Formula  Space group  System  Functional  Remark  Result  measured
Se2TaTe2W  P3m1  As substituting for Te (AsTe) (next to 3 Ta), 1 out of 8  SCAN  -  average DOS within approximately ±0.4 eV of the Fermi level 0.403 states/eV per atom  -
NbO12SnSr4Ti2  I4/mmm  -  RPBE  doubtful  average DOS within approximately ±0.4 eV of the Fermi level 0.183 states/eV per atom  -
Fe3Sn  Fm-3m  (110) surface, 4.2 Å film  r²SCAN  -  work function Φ 4.5 eV  -
ordered Cd0.5Zn0.5Se  P3m1  -  GLLB-SC  -  calculated band-gap energy 1.4 eV  Cd0.5Zn0.5Se (alloy, F-43m): band gap 2.1 eV (experimental value quoted from Adachi's 2009 compilation)
Ge3Si3N8  P-6  neutral Si-on-Ge antisite, 28-atom cell, from the pure elements  PBEsol  -  formation energy -2.4 eV  -
SnGe3Si2N8  Pm  C substituting for N (site 7 of 8), 1 in 16  r2SCAN+rVV10  -  total magnetization of the cell 1 μ_B; highest spin moment of any atom 0.436 μ_B  -
bcc Fe  Im-3m  (111) surface, 6.5 Å film  LDA  -  average DOS within approximately ±0.2 eV of the Fermi level 1.203 states/eV per atom; spin polarisation of the electronic states near the Fermi level -18.44 %; highest spin moment of any atom 2.993 μ_B  -
N3NaSi2  Cmc21  (110) surface, film thickness 14.3 Å  PBEsol  -  E_vac − E_VBM 4.5 eV  -
ordered AlP0.5Sb0.5  P3m1  (11-20) surface, film thickness 10.2 Å  LDA  -  calculated band-gap energy 1.0 eV  -
AlAsGaN  P3m1  (11-20) surface, film thickness 3.6 Å  PBE  -  CBM depth below vacuum 3.3 eV  -
GeSb2SnTe5  Cm  (010) surface, film thickness 12.4 Å  HSE06  -  CBM depth below vacuum 4.0 eV  -
PbSe4Sn3  Pm-3m  -  PET-OMat-S (machine-learned potential)  -  formation energy per atom -0.5 eV atom⁻¹  -
WVSe4  P-6m2  neutral Se vacancy (next to 3 W), 24-atom cell  PBE+D3(BJ)  -  average DOS within approximately ±0.4 eV of the Fermi level 0.341 states/eV per atom; spin polarisation of the electronic states near the Fermi level -23.96 %; total magnetization of the cell 3.484 μ_B; highest spin moment of any atom 0.853 μ_B  -
HfReS2Se2  P-6m2  P substituting for Se (PSe), 1 in every 8, with +2.4% equibiaxial strain parallel to (0001) in the ordered crystal's frame  rev-vdW-DF2  -  unit-cell parameter a 3.525 Å; c lattice constant 12.07 Å; ⟨dNN⟩ (dopant site, 3-fold coordination) 2.530 Å; volume change per atom -1.560 %  -
N2OSiTi  Cc  neutral Si-on-Ti antisite (SiTi), 40-atom supercell  r²SCAN  -  calculated largest energy gap near the Fermi level 2.790 eV; calculated gap between the highest occupied and lowest unoccupied levels 2.790 eV  -
Ga8S3Se3Te2  P3m1  Fe substituting for Ga (FeGa) (site 2 of 8), 1 out of 24  PBE+D3(BJ)  -  unit-cell parameter a 3.764 Å; c lattice constant 31.84 Å; ⟨dNN⟩ (dopant site, 4-fold coordination) 2.501 Å; volume change per atom -0.983 %  -